Simulation summary

We ran HSE06 hybrid DFT on Cs6OTe2 [P-3m1] and found that its theoretical min. direct gap is 2.668 eV.
In experiments on unstrained HfSiO4 (I41/amd), the volume is 10.73 Å³/atom (diffraction). When hafnium silicate [I41/amd] (+2% biaxial strain parallel to (100)) is calculated with DFT (PBEsol), the V/N is 11.1 Å³/atom.
We ran MACE-MPA-0 (machine-learned potential) on TaRhNiAu [I-4m2] and found that its minimum optical phonon frequency ω_min at the Γ point (imaginary modes negative) is 91.53 1/cm.
When SrCuF4 [I4/mcm] is calculated with HSE06 hybrid DFT, the minimum optical phonon frequency ω_min at the Γ point (imaginary modes negative) is 83.96 1/cm.
We ran rSCAN on molybdenum monoarsenide [P-6m2] (uniaxially strained by -2% along [0001]) and found that its V/N is 16.0 Å³/atom.
We ran HSE12s on Rh2ZnAl [P4/mmm] and found that its V/N is 13.1 Å³/atom.
We ran HSE06 hybrid DFT on Ti3Ag [Pm-3n] (-2% biaxial strain parallel to (001)) and found that its minimum optical phonon frequency ω_min at the Γ point (imaginary modes negative) is 124.2 1/cm.
When TiNi2Si [P63/mmc] (lattice parameters set to ScNi2Si values) is calculated with r2SCAN meta-GGA, the density of states N(E) averaged over approximately EF ± 0.2 eV is 0.861 states/eV per atom.
We ran DFT-LDA on Ni5Al [Cmmm] (uniaxially strained by -4.5% along [001]) and found that its density of states N(E) averaged over approximately EF ± 0.2 eV is 1.194 states/eV per atom, its spin polarisation near the Fermi level is -41.25 % and its largest on-site spin moment is 0.265 Bohr magnetons.
We ran DFT (PBEsol) on Nb3Ru [C2/m] and found that its density of states N(E) averaged over approximately EF ± 0.4 eV is 0.640 states/eV per atom.
We ran DFT (PBEsol) on Cu2SnGeTe4 [I-42m] and found that its formation energy from the elements is 0.00 eV per atom.
We ran DFT (PBEsol) on Rb3TlIn4Se4 [Cm] and found that its V/N is 32.3 Å³/atom.
When Mg4IrCu [I422] (at p = 5 GPa) is calculated with vdW-DF3-opt2, the density of states N(E) averaged over approximately EF ± 0.2 eV is 0.225 states/eV per atom.
We ran r2SCAN meta-GGA on MgHfPd2 [Fm-3m] (+1% biaxial strain parallel to (111)) and found that its lattice parameter a is 6.500 Å, its calculated density is 10.05 g/cm3, its average distance from each atom to its closest neighbor is 2.775 Å, its d_min(Mg–first shell) is 2.773 Å, its largest Mg–ligand distance in the first coordination shell is 2.828 Å and its εzz (z normal to the (111) plane) is -0.935 %.
When PbBiF5 [C2/c] is calculated with LC-ωPBE, the theoretical band gap is 9.61 eV.
We ran HSEsol on CaTiF6 [Fm-3m] and found that its theoretical band gap is 7.23 eV.